Q: What does r²SCAN give for the (10-1) surface of Sr2BiScO6 in P21/c?
A: The γ_surf is 1.27 J/m2.

Q: What does r²SCAN give for intermetallic Fe8Al (001) in I4/mmm, No. 139?
A: The WF is 3.82 eV.

Q: What does r2SCAN+U with independent particles and r2SCAN+U's gap, at long wavelengths give for Mn5O8 (manganese oxide) in C2/m, No. 12?
A: The IPA birefringence Δn(0) in the static limit is 0.226 and the static refractive index in the independent-particle approximation is 2.66.

Q: What does r²SCAN give for intermetallic Ca2Cu3Ga6 in R-3c, No. 167?
A: The CIELAB a* − b* is 1.8.

Task: estimate the G₀W₀@r2SCAN result for InAlO3 (indium aluminum oxide) in P63/mmc, No. 194.
Answer: onset of fast impact ionization (II) by conduction electrons in one-shot GW 13.01 eV, calculated G0W0 band gap used for the impact ionization rates 4.83 eV, onset of fast hole impact ionization (II) in one-shot GW 11.9 eV and one-shot GW lifetime of electrons 15 eV above the bottom of the conduction band 4.79 fs

Q: What does r²SCAN give for Li3Pd4Sb (lithium palladium antimonide) in I4/mmm, No. 139?
A: The net magnetization is 0.00 μ_B/atom.

Task: estimate the r2SCAN+rVV10 result for inverse spinel magnesium indium sulfide in Imma, No. 74.
Answer: net magnetization 0.00 μ_B/atom

Q: What does r2SCAN+rVV10 give for Fe13Ge2 (iron germanide) in P-1, No. 2?
A: The formation energy is -0.06 eV/atom.

Q: What does r2SCAN+rVV10 give for cadmium cyanamide in R-3m, No. 166?
A: The volume per atom is 13.0 Å³ per atom.
In the lab, it shows a volume of 13.10 Å³/atom (diffraction).

Q: What does r2SCANh give for Ca3Ga3SbSi2O14 in P321?
A: The calculated Eg is 5.40 eV.

Q: What does r2SCANh give for BCu2InSe4 in I-4, No. 82?
A: The ε(0) is 10.5.

Q: What does DD-RSH-CAM with spin-orbit coupling give for CuCd2GaTe4 (copper cadmium gallium telluride) in I-42m, No. 121?
A: The calculated Eg is 1.41 eV.

Task: estimate the HSE result for AlPSZn in Pmn21, No. 31.
Answer: formation energy -0.86 eV/atom

Task: estimate the HSE result for Tm2MoO6 (thulium molybdenum oxide) in C2/c, No. 15 (remark: 4f levels left out).
Answer: calculated min. direct gap 3.54 eV

Q: What does phonons at Γ and the response to a field (r2SCAN) give for kesterite Ag2GeS4Zn in I-4, No. 82 (temperature: 900, bands: hse06, carriers: electrons, doping: 19)?
A: The static relative permittivity supplied to AMSET is 9.2 and the effective polar optical phonon energy ħω_po is 34 meV.

Task: estimate the G₀W₀@HSE06 result for Ag2MnSiS4 in I-4 (start: HSE06).
Answer: G0W0 quasiparticle band gap with an HSE06 starting point 3.38 eV, spin-conserving Eg^dir (G0W0/HSE06) 3.52 eV, spin splitting of the conduction band edge (HSE06+G0W0) 0.00 eV and VBM spin splitting (G0W0, HSE06 starting point) 0.00 eV

Q: What does HSE give for AlO3Si in P-31m, No. 162?
A: The formation energy is -2.81 eV/atom.

Q: What does r²SCAN give for NOZr3 in C2/m, No. 12?
A: The volume per atom is 14.4 Å³ per atom.

Q: What does Boltzmann equation in r2SCAN+U, with Li's mass set to 23 give for LiNi2O4 (lithium nickel oxide) in Imma, No. 74 (temperature: 300, mass of: Li, mass: 23.0)?
A: The mean relative phonon linewidth at 300 K (BTE, r2SCAN+U, one element's mass changed) is 0.92 %, the relative coherence contribution to the lattice thermal conductivity at 300 K (BTE, r2SCAN+U, mass of one element modified) is 1.61 %, the 4ph share of the total scattering rate of heat-carrying phonons at 300 K (r2SCAN+U phonon BTE, mass substitution on one element) is 3.3 % and the mean free path Λ50 at which the normalised cumulative κ_lat reaches 0.5 (r²SCAN+U BTE, one element's mass modified, T = 300 K) is 88.0 nm.

Task: estimate the r²SCAN result for SmNiSi3 (samarium nickel silicide) in Cmmm, No. 65.
Answer: shear modulus μ 93 GPa and Young's modulus of elasticity 224 GPa

Q: What does r2SCAN+rVV10 give for In4SnSe4 (indium tin selenide) in Pa-3, No. 205?
A: The ε(0) is 13.2.

Task: estimate the r²SCAN result for Mn3PaO6 (manganese protactinium oxide) in P1, No. 1.
Answer: bulk modulus 121 GPa

Q: What does r²SCAN give for antiperovskite Ca3GeN?
A: The largest site-resolved magnetic moment is 0.30 Bohr magnetons, the saturation magnetization is 0.06 T, the abs(P(EF)) is 45 % and the magnetic energy difference ΔE = E_other − EFM (lowest-energy other order) is 8 meV per magnetic atom.

Task: estimate the r2SCAN+U result for Na4Fe(As3O9)2·4H2O in P-1, No. 2 (remark: the magnetic order is undecided).
Answer: largest site-resolved magnetic moment 3.47 Bohr magnetons, saturation magnetization 0.10 T and magnetic energy difference ΔE = E_other − EFM (lowest-energy other order) 0.0 meV per magnetic atom